Calculated properties

Q: What does WC give for Cs2TeCl4Br2 [I4/mmm, no. 139]?
A: The calculated band gap is 2.26 eV.

Task: estimate the hybrid DFT (HSE06) result for MgIn2Se4 [I-4, no. 82].
Answer: calculated band gap 2.34 eV

Task: estimate the hybrid DFT (HSE06) result for WNbSiN [Pmm2].
Answer: calculated band gap 0.00 eV

Q: What does GW (G0W0@HSE06) give for Zr4Rh4As3P [P-43m]?
A: The calculated band gap is 1.93 eV.

Task: estimate the hybrid DFT (HSE06) result for Pd3Si2 [R-3m, no. 166] (+1.2% biaxial strain in the (0001) plane).
Answer: calculated band gap 0.00 eV

Task: estimate the hybrid DFT (HSE06) result for CsSbO2 [C2/c].
Answer: calculated band gap 3.40 eV

Q: What does vdW-DF3-opt1 give for BaSrGe4Sb4 [P2/m, no. 10]?
A: The calculated band gap is 0.00 eV.

Task: estimate the BEEF-vdW result for MnGaGe [P4/nmm] (-2.4% uniaxial strain along [100], other dimensions held).
Answer: calculated band gap 0.00 eV

Q: What does GW (G0W0@LDA) give for rock-salt NaCl (+2.4% biaxial strain in the (110) plane)?
A: The calculated band gap is 7.89 eV.
Measurements on unstrained NaCl (rock-salt, Fm-3m) find a band gap of 8.5 eV (approximate).

Q: What does rSCAN give for PtGaAgZn [P4mm, no. 99]?
A: The calculated band gap is 0.00 eV.

Q: What does evGW0@r2SCAN give for AgAlSe2 [P3m1, no. 156]?
A: The calculated band gap is 2.06 eV.
Experimentally, AgAlSe2 (chalcopyrite, I-42d) has a band gap of 2.55 eV.

Task: estimate the hybrid DFT (HSE06) result for InGa3N4 [P-4m2, no. 115] (+2.25% uniaxial strain along [100], other dimensions held).
Answer: calculated band gap 1.85 eV
When InGa3N4 (alloy, P63mc) is measured, the band gap is 2.55 eV (film, 105 nm, 295 K, optical transmission).

Task: estimate the hybrid DFT (HSE06) result for CdGaF6 [R-3, no. 148].
Answer: calculated band gap 0.00 eV

Q: What does DFT (r2SCAN) give for CuPS3 [P4_2/mnm, no. 136] (at 4 GPa)?
A: The calculated band gap is 1.28 eV.
In experiments on CuPS3 (P42/mnm) at ambient pressure, the band gap is 2.2 eV (298 K, UV-vis diffuse reflectance).

Q: What does HSEsol give for AuCuCoSn [P3m1]?
A: The calculated band gap is 0.00 eV.

Q: What does GW (G0W0@PBEsol) give for GaAl2As2Sb [I-4m2, no. 119] (+0.75% uniaxial strain along [100])?
A: The calculated band gap is 1.63 eV.

Q: What does PBEsol+D3(BJ) give for MgZn3S2Se2 [Amm2, no. 38]?
A: The calculated band gap is 1.63 eV.

Task: estimate the HSEsol result for Sn2Cd2SSe3 [R3m, no. 160].
Answer: calculated band gap 0.27 eV

Task: estimate the hybrid DFT (HSE06) result for Sc2MnFeAu8 [I4/mmm, no. 139].
Answer: calculated band gap 0.00 eV

Task: estimate the hybrid DFT (HSE06) result for CaZn2N2 [P-3m1, no. 164].
Answer: calculated band gap 1.85 eV
In experiments on CaZn2N2 (P-3m1), the band gap is 1.9 eV (crystalline CaZn2N2, powder, 300 K, optical absorption).

Q: What does GW (G0W0@HSE06) give for CaO [P4_2/mnm, no. 136]?
A: The calculated band gap is 5.12 eV.
Experimentally, CaO (Fm-3m) has a band gap of 7.0 eV.

Task: estimate the DFT (LDA) result for Sr2TiGeO6 [Fm-3m, no. 225].
Answer: calculated band gap 2.82 eV

Task: estimate the r2SCAN+D3(BJ) result for ZrSSe [P2_1/m, no. 11] (+0.75% biaxial strain in the (100) plane).
Answer: calculated band gap 0.89 eV
Experimentally, unstrained ZrSSe (alloy, P-3m1) has a band gap of 1.32 eV (optical absorption).

Q: What does hybrid DFT (HSE06) give for CaMgTl2Cl6 [R-3, no. 148]?
A: The calculated band gap is 5.35 eV.